First-principles data

Task: estimate the PBE result for Zr2NS (P4/mmm).
Answer: formation enthalpy -1.26 eV/atom

Q: What does PBE give for thallium gallium diselenide (#140)?
A: The computed energy band gap is 0.57 eV.
When TlGaSe2 (monoclinic, C2/c) is measured, the band gap is 1.95 eV (indirect).

Task: estimate the PBEsol result for Al2 Hf1 Mg1 O6 (#164).
Answer: mean atomic volume 10.5 Å³ per atom

Q: What does PBEsol give for Fe1 Mn1 Ni5 Pd1 (#123) (-2.25% (001) biaxial strain)?
A: The unit-cell parameter a is 3.497 angstrom, the c lattice constant is 7.264 angstrom, the volumetric mass density is 9.544 g/cm³, the average nearest-neighbor distance ⟨d$_{NN}$⟩ is 2.473 angstrom, the min. Mn–1NN distance is 2.473 angstrom and the maximum first-shell bond length around manganese is 2.488 angstrom.

Q: What does MACE-MPA-0 (machine-learned potential) give for Br1 Cu1 In2 Se3 (#1)?
A: The mean atomic volume is 29.1 Å³ per atom.

Task: estimate the LDA result for As1 Cu1 F4 (#65) (under 12 GPa pressure).
Answer: magnetization M 0.00 μB per atom

Q: What does SevenNet-l3i5+D3(BJ) (machine-learned potential) give for Cd1 Hg1 S2 (#186)?
A: The mean atomic volume is 25.7 Å³ per atom.

Task: estimate the PBE result for Cs2 I1 P1 Rb2 (#166).
Answer: mean atomic volume 56.1 Å³ per atom

Q: What does r2SCAN give for zinc metastannate (#13) (-2% (001) biaxial strain) (remark: doubtful: the gap is so narrow that the bands may be crossed or inverted)?
A: The computed min. direct gap is 0.119 eV.
Measurements on unstrained ZnSnO3 (R-3) find a band gap of 3.7 eV (powder, optical absorption).

Q: What does SCAN give for manganese diboride (#191) (remark: not the ground state)?
A: The magnetization M is 0.71 μB per atom.
Experimentally, it has a saturation moment per atom of 0.19 μB (per Mn atom, corrected for Mn3B4 impurity).

Q: What does r2SCAN give for Ag1 In2 Zn1 (#225)?
A: The mean atomic volume is 21.0 Å³ per atom.

Task: estimate the r2SCAN result for TiSiC2 (R3m).
Answer: computed energy band gap 1.54 eV

Task: estimate the PBE result for Al1 N2 Sc1 (#8) (-1.5% (010) biaxial strain).
Answer: mean atomic volume 12.2 Å³ per atom

Q: What does PET-MAD-S 1.6 (machine-learned potential) give for yttrium nitride (#194) (initially P63/mmc)?
A: The formation enthalpy is -1.91 eV/atom.
In experiments on YN (Fm-3m), the formation enthalpy is -301 kJ/mol, or -1.56 eV/atom (298 K).

Task: estimate the LDA result for Cd2 F6 Zn1 (#164).
Answer: C$_{33}$ 170.6 GPa, C$_{44}$ 54.83 GPa, Poisson's ratio (Hill) 0.399, isotropic aggregate V$_{P}$ 5.196 km/s, isotropic aggregate V$_{S}$ 2.128 km/s and elastic Debye temperature θ$_{D}$ 316.4 K

Task: estimate the revPBE+D3(BJ) result for C1 Ge1 Si4 Sn2 (#8) (+1.5% (001) biaxial strain).
Answer: computed energy band gap 0.00 eV